First-principles data

Within PET-OMat-S (machine-learned potential), tetragonal AuCu3Zn4 in P4/mmm, no. 123 is found to have a formation energy per atom of -0.12 eV atom⁻¹.

A15 vanadium-gallium (+3.6% shear strain between [110] and [001]) was studied in PET-MAD-S 1.6 (machine-learned potential), where its lowest zone-center optical phonon frequency (negative if imaginary) equals 101.8 cm^-1.

CaSnSe2 in R-3m was studied in PBEsol, where its formation energy per atom equals -1.20 eV atom⁻¹.

Within r2SCAN+rVV10, PdSe2F in C2221 (+2% uniaxial strain along [100]) is found to have an average DOS within approximately ±0.2 eV of the Fermi level of 0.484 states/eV per atom, a strain energy per atom of 0.885 meV per atom and a σ (uniaxial, tension positive) of 0.781 GPa.

tetragonal lithium zinc bromide (Li2ZnBr4) in P-42m, no. 111 was studied in PBEsol+U+D3(BJ)-ATM, where its calculated direct gap Eg,dir equals 3.584 eV.

Within vdW-DF, cubic Ca3CdO4 in Pm-3m, no. 221 is found to have an incompressibility of 106 GPa.

Within r2SCAN, cubic Y6SnSiC2 in Fm-3m, no. 225 is found to have an average volume per atom of 22.7 Å^3/atom.

CaMg5As4 in P-3m1 was studied in PET-OMAD-S (machine-learned potential), where its incompressibility equals 52 GPa.

orthorhombic VWAuPt in Pmmm, no. 47 was studied in HSE06, where its average volume per atom equals 15.0 Å^3/atom.

Within vdW-DF2, orthorhombic Zr2WSi6 in C222, no. 21 (remark: doubtful: it includes the strain energy of another functional's geometry) is found to have a formation energy per atom of -0.05 eV atom⁻¹.

monoclinic ordered In0.25Al0.75N in Pm, no. 6 (+1% biaxial strain in the (010) plane) was studied in r2SCAN, where its distance from N to its farthest first-shell neighbor equals 2.171 Å and its ε⊥ (normal to the (010) plane) equals -0.611 %.

Within MACE-MPA-0 (machine-learned potential), ZnS in P3m1 (-1% biaxial strain in the (11-20) plane) is found to have an average volume per atom of 20.0 Å^3/atom. As measured, unstrained ZnS (16-layer polytype, P63mc) has a volume of 19.78 Å³/atom (diffraction).

trigonal AgScMnCl6 in P312, no. 149 (on the lattice of KScMnCl6) was studied in PBEsol, where its magnetic moment equals 0.56 Bohr magnetons per atom.

Within M11, Cs2FeCdC6N6 in Fm-3m (at 8 GPa) is found to have a calculated band-gap energy of 10.56 eV.

Within PBEsol, orthorhombic CdHg2Se3 in Cmc21, no. 36 is found to have an incompressibility of 51 GPa.

BaMgAg in P4/nmm was studied in HSE06 (remark: without LO-TO splitting), where its ω_max(Γ) equals 190 cm^-1.